Calculations on CoCuLaSi2 (I-4m2) with PET-OMat-S (machine-learned potential) yield a second-order elastic constant C44 of 79.79 GPa.
Calculations on Pb2S3Sn (I4/mmm) (+1.5% [001] uniaxial strain) with PET-OMAD-S (machine-learned potential) yield a volume per atom of 25.3 Å3/atom.
Calculations on Fe5Mn (P-3m1) with MACE-MPA-0 (machine-learned potential) (remark: without LO-TO splitting) yield a highest phonon wavenumber at q = 0 (without LO–TO splitting) of 179 cm⁻¹.
With DFT (PBEsol), we obtain for CoLi2NiO4 (Imma) (starting from Imma polymorph 1) a formation energy from the elements of -1.48 eV atom⁻¹.
Calculations on Al2In (P-3m1) with DFT (PBE) yield a second-order elastic constant C13 of 38.00 GPa, a second-order elastic constant C33 of 74.02 GPa, a second-order elastic constant C44 of 1.16 GPa and a ν (Hill average) of 0.444.
Calculations on PtS4Sn (P-3m1) with DFT-LDA yield a volume per atom of 19.1 Å3/atom.
With DFT (PBEsol), we obtain for B2CS (R3m) (at 4.5 GPa) a lattice parameter along the a axis of 2.878 Å, a theoretical density of 3.141 g/cm³, a nearest-neighbor distance averaged over all atoms of 1.676 Å, a shortest S–neighbor distance in the first coordination shell of 1.883 Å, a distance from S to its farthest first-shell neighbor of 1.883 Å and a change in cell volume of -2.813 %.
Calculations on MgCoAu (Amm2) with EAM (force field) (remark: doubtful: it relaxed to a cell whose proportions differ from the given one's by over 8%) yield a min. optical phonon freq. at Γ (imag. as negative) of 76.28 cm⁻¹.
With r2SCAN meta-GGA, we obtain for Fe2ZrO5 (Cmcm) a maximum atom-resolved spin moment of 4.120 μ_B.
Calculations on C2VW (Pmm2) ((100) plane strained biaxially by -2.25%) with DFT (PBE) yield a volume per atom of 9.6 Å3/atom.
With DFT (PBE), we obtain for Pt6InSb (P4/mmm) an electronic DOS in a window of about ±0.2 eV centered on the Fermi energy of 0.372 states/eV per atom.
With PBE+D3(BJ), we obtain for MoSSe (P63mc) a min. optical phonon freq. at Γ (imag. as negative) of 33.45 cm⁻¹.
With DFT (PBEsol), we obtain for CdZnSSe (P3m1) (-2.4% uniaxial strain along [0001]) a theoretical smallest valence-to-conduction band gap at the same k-point of 0.688 eV. Experiment gives Cd0.5Zn0.5S0.5Se0.5 (wurtzite, P63mc) a band gap of 2.45 eV (film, 300 K, optical transmission).
Calculations on AlGa2In3P6 (C2) with PET-OMat-S (machine-learned potential) (remark: without LO-TO splitting) yield a highest phonon wavenumber at q = 0 (without LO–TO splitting) of 396 cm⁻¹.
With WC, we obtain for an isolated sheet of BiSbSe2Te a theoretical smallest valence-to-conduction band gap at the same k-point of 1.155 eV.
With DFT (PBE), we obtain for AgK5Te3 (P-62m) (remark: doubtful: it includes the strain energy of another functional's geometry) a formation energy from the elements of -0.79 eV atom⁻¹.
With PBE0@PBE, we obtain for ordered In0.75Al0.25N (Pm) ([100] axis strained by +2%, remaining dimensions unchanged) a theoretical VBM–CBM gap of 1.83 eV.
With DFT (PBE), we obtain for CoRh (P-6m2) a formation energy from the elements of 0.05 eV atom⁻¹.
With SevenNet-l3i5 (machine-learned potential), we obtain for AlLaO3 (P3m1) a volume per atom of 13.8 Å3/atom. Measurements on AlLaO3 (Pm-3m) find a volume of 11.11 Å³/atom (diffraction).
With r2SCAN meta-GGA, we obtain for zircon-type ScPO4 (I41/amd) (remark: doubtful: it includes the strain energy of another functional's geometry) a formation energy from the elements of -3.21 eV atom⁻¹.
With PET-OMAD-S (machine-learned potential), we obtain for CZr (P63mc) a volume per atom of 15.0 Å3/atom. Measurements on CZr (Fm-3m) find a volume of 12.98 Å³/atom (298 K, diffraction).
With PW91, we obtain for a sheet of Sn4S5Se3 (-0.5% uniaxial strain in its plane, at right angles to a shortest lattice vector) (remark: doubtful) an EA of 5.11 eV.
With HSE06@PBE, we obtain for tetragonal AgO3Ta (cell parameters taken from NaTaO3) a theoretical VBM–CBM gap of 3.53 eV.
Calculations on MnO3Sb (I4mm) with HSEsol (remark: doubtful: the step to a band edge, which was taken from another method's bands, may not hold here) yield a theoretical VBM–CBM gap of 1.90 eV.